Crystal & Space group & Case & Method & Remark & Formation energy [eV per atom] & expt. \\
\hline
Y$_{2}$Sc$_{3}$AlN$_{6}$ & No. 8 & - & rev-vdW-DF2 & doubtful: it includes the strain energy of another functional's geometry & -1.82 & - \\
Y2TaNbO8 & C2 & - & PBE & doubtful: it includes the strain energy of another functional's geometry & -3.25 & - \\
Ta$_{2}$ReMoS$_{8}$ & No. 25 & - & r2SCAN+D3(BJ) & - & -1.01 & - \\
SnSi$_{2}$ & No. 156 & - & PBE & - & 0.17 & - \\
W$_{6}$C$_{5}$ & No. 12 & - & PET-OMat-S (machine-learned potential) & - & 0.13 & - \\
TaPt$_{2}$S$_{6}$ & No. 12 & - & rev-vdW-DF2 & - & -0.63 & - \\
In$_{2}$CuP & No. 63 & - & PBEsol & - & 0.02 & - \\
K2Ag2SiGeO6 & C2 & - & PBE+D3(BJ) & doubtful: it includes the strain energy of another functional's geometry & -1.51 & - \\
W3MoTe8 & Pm & - & PBE+D3(BJ) & - & -0.12 & - \\
HfPtS$_{4}$ & No. 10 & - & LDA & doubtful: it includes the strain energy of another functional's geometry & -1.01 & - \\
SrRu$_{2}$FeSn$_{6}$ & No. 63 & - & PBE & - & -0.20 & - \\
antiperovskite MgCCo$_{3}$ & - & FM & PBE & - & -0.10 & - \\
Sr$_{2}$RuPbO$_{6}$ & No. 87 & - & PBEsol & - & -1.84 & - \\
GaSb & Fm-3m & - & MACE-MPA-0 (machine-learned potential) & doubtful: it includes the strain energy of another functional's geometry & 0.02 & GaSb (F-43m): formation enthalpy = -41.9 kJ/mol, or -0.217 eV per atom \\
SrCrIn$_{4}$ & No. 63 & - & PBE & - & -0.09 & - \\
LiAgH$_{2}$ & No. 166 & - & PBE & doubtful: it includes the strain energy of another functional's geometry & -0.01 & - \\
InGa$_{4}$As$_{2}$Sb$_{3}$ & No. 160 & - & r²SCAN & doubtful: it includes the strain energy of another functional's geometry & -0.29 & - \\
AgBiSe$_{2}$ & No. 123 & - & PW91 & - & -0.17 & AgBiSe2 (P-3m1): formation enthalpy = -94.1 kJ/mol (298 K, EMF) \\
TlNa2AgO2 & I4mm & - & PBE+D3 & - & -0.90 & - \\
LiSiH$_{3}$O$_{3}$ & No. 33 & - & PBE+D3(BJ) & - & -1.39 & - \\
TiSn$_{3}$O$_{8}$ & No. 71 & - & PBEsol & doubtful: it includes the strain energy of another functional's geometry & -2.06 & - \\
Fe$_{3}$TlTe$_{3}$ & No. 176 & - & PET-OMat-S (machine-learned potential) & - & -0.14 & - \\
SnSi$_{5}$ & No. 156 & - & r²SCAN & - & 0.11 & - \\
CaAl$_{2}$HfO$_{6}$ & No. 44 & - & PBEsol & - & -3.25 & - \\
ZrPtS2Se2 & P-3m1 & - & LDA & doubtful: it includes the strain energy of another functional's geometry & -1.03 & - \\
HfZr$_{2}$TiO$_{8}$ & No. 115 & - & r²SCAN & doubtful: it includes the strain energy of another functional's geometry & -3.63 & - \\
HfMoTi$_{2}$O$_{8}$ & No. 35 & - & PBE & doubtful: it includes the strain energy of another functional's geometry & -2.76 & - \\
NiCo2Si6 & P-3m1 & - & rev-vdW-DF2 & - & -0.45 & - \\
Ru$_{3}$Co$_{2}$NiCu$_{2}$ & No. 21 & - & PET-OMat-S (machine-learned potential) & - & 0.22 & - \\
PbAl$_{2}$ZrO$_{6}$ & No. 155 & - & r²SCAN & - & -2.79 & - \\
AuBe & No. 166 & - & PBEsol & - & 0.03 & - \\
CuZnO$_{2}$ & No. 115 & - & LDA & doubtful: it includes the strain energy of another functional's geometry & -1.06 & - \\